Cd4S3Te in Pmm2, No. 25 / HSE06 / calculated band gap 1.43 eV
InGaPAs in Cm, No. 8, Si_P center (next to 3 Ga and 1 In), 1 out of 8 / RPBE (remark: doubtful: it includes the strain energy of another functional's geometry) / substitution energy 1.32 eV
CsBi in P21/c, neutral Bi vacancy (site 3 of 4), 32-atom cell, Cs-rich / PET-OMat-S (machine-learned potential) / defect formation energy 0.07 eV
Sb2SeTe2, As substituting for Te (6-fold site) in a sheet, 7.14% As / PBE+D3(BJ) (remark: doubtful) / work function 5.38 eV
ZrMo2O8 in P-3m1, No. 164 / GW (G₀W₀@PBE) / calculated band gap 4.94 eV
CdInGaO4 in Imma, No. 74, neutral Cd_In center, 28-site supercell / PBEsol (remark: doubtful: a missing or small moment may come from starting with too little spin, or none) / net spin moment of the cell 0.000 μB / largest spin moment on one atom 0.000 μB
AlInCO in P3m1, No. 156 / r2SCAN / calculated band gap 0.00 eV
Mg2InGa3O8 in R-3m, neutral O interstitial, 28-atom cell, from the pure elements / SevenNet-0 (machine-learned potential) / defect formation energy 1.87 eV
WMoO6 in P4mm, No. 99 / PBE / lattice constant a 5.331 Å / lattice constant c 4.066 Å
TaAs2 in C2/m, (001) surface, 20.2 Å film / RPBE / calculated band gap 0.00 eV
In3GaP4 in Pmm2, Mg substituting for In (site 2 of 2), under +1.5% of biaxial strain in the (001) plane, 1 in 12 / PBEsol / lattice constant a 4.134 Å / lattice constant b 8.286 Å / lattice constant c 5.655 Å / mean distance from the doped site to its 4 nearest neighbours 2.528 Å / change in volume per atom -0.401 %
RuNbO4(100) in Cmmm, No. 65, 13.0 Å thick layer / PBEsol / surface energy 1.11 J/m2
ZnCo2S4 in Fd-3m, No. 227, neutral S_Co center, 28-site supercell / PBE / mean outward shift of the defect site's first shell of neighbours 0.128 Å / largest shift of a host atom 0.132 Å
ThCr2Si2-type LaCo2P2(101), 3.5 Å thick layer / PBEsol / surface energy 1.57 J/m2
3R-GaSe / r2SCAN+D4 / calculated widest gap near the Fermi level 1.263 eV / calculated gap between filled and empty levels 1.263 eV; vs measured: band gap = 2.0 eV
CsGaS2-mC16 in C2/c / MACE-MPA-0 (machine-learned potential) / volume 33.1 Å³/atom; vs measured: volume = 30.83 Å³/atom (diffraction)
WPt(101) in P4/mmm, No. 123, 11.4 Å thick layer / PBEsol / density of states within about 0.2 eV of the Fermi level 0.970 states/eV per atom
WMoSi4 in P2, No. 3, Ta_W center (site 2 of 3), 1 out of 6 / r2SCAN / substitution energy -0.56 eV
InB2N3 in P3m1, No. 156, Zn_In center (site 2 of 2), 1 out of 8 / LDA (remark: doubtful: it includes the strain energy of another functional's geometry) / substitution energy -2.22 eV
Al4PAs3 in Pmm2, neutral As-on-Al antisite (next to 2 As and 2 P), 32-atom cell / r2SCAN / calculated widest gap near the Fermi level 0.510 eV / calculated gap between filled and empty levels 0.487 eV
fcc Ir in Fm-3m, (001) surface, 3.8 Å film / PBEsol / work function 5.83 eV; vs measured: work function = 5.67 eV (fcc, single crystal, (001) face)
WMoC in P3m1 / PET-MAD-S 1.6 (machine-learned potential) / bulk modulus 289 GPa
1T-SnSe2, two-dimensional (2D) nanosheet, 2-layer-thick film / optB88-vdW / cleavage energy 0.35 J/m2
Li3Al2 in R-3m, No. 166, Zn_Al center, 7.14% Zn doping / PBEsol / density of states within about 0.4 eV of the Fermi level 0.205 states/eV per atom
Co2Ir2C in P4/mmm, No. 123 / optB88-vdW (remark: doubtful: it includes the strain energy of another functional's geometry) / energy of formation 0.36 eV/atom
InP, (110) film, about 10 Å thick, with As for the outermost P / PBEsol / mean distance to the nearest neighbour 2.539 Å / height between the outermost atoms 9.050 Å / distance from a replaced site to the nearest atom of the rest of the film 2.583 Å
Ga2GeTe in R3m, No. 160 / MACE-MPA-0 (machine-learned potential) / volume 27.0 Å³/atom
Li2AgSn(110) in Fm-3m, No. 225, 9.2 Å thick layer / PBE / density of states within about 0.2 eV of the Fermi level 0.391 states/eV per atom
BiSbSe2Te, two-dimensional (2D) nanosheet / PBEsol / ionization energy 5.59 eV
HfZrTiN3 in C2, No. 5 / PBE / volume 11.2 Å³/atom
Fe3Si in Fm-3m, (110) surface, 9.9 Å film / r2SCAN (remark: doubtful: it includes the strain energy of another functional's geometry) / surface energy 2.18 J/m2
cubic Laves phase HfZn2, W_Hf center, 1 out of 8 / PBEsol / density of states within about 0.4 eV of the Fermi level 0.856 states/eV per atom